First-principles data

When ordered ZnS$_{0.8}$Se$_{0.2}$ (R3m) (+2% uniaxial strain along [0001], other dimensions held) is calculated with PBEsol, the nearest-neighbor distance averaged over all atoms is 2.351 Å, the shortest center-to-vertex distance in the Se coordination polyhedron is 2.409 Å and the longest Se bond length in the first coordination shell is 2.466 Å.
We ran PET-OMat-S (machine-learned potential) on L12 PtNi$_{3}$ (at 2 GPa) and found that its lowest optical phonon frequency at Γ (imaginary shown as negative) is 154.2 cm-1.
When KCrSe$_{2}$ (R$\bar{3}$m) (+1% biaxial strain in the (0001) plane) is calculated with PW91, the magnetic moment is 0.75 Bohr magnetons per atom. In experiments on unstrained KCrSe2 (R-3m), the saturation moment per atom is 0.6825 μB (in a saturating field, 2 K, vibrating-sample magnetometry).
We ran r²SCAN on LuAg2 (I4/mmm) and found that its density of states N(E) averaged over approximately E$_{F}$ ± 0.2 eV is 0.324 states/eV per atom and its average Fermi velocity is 6.953 10⁵ m/s.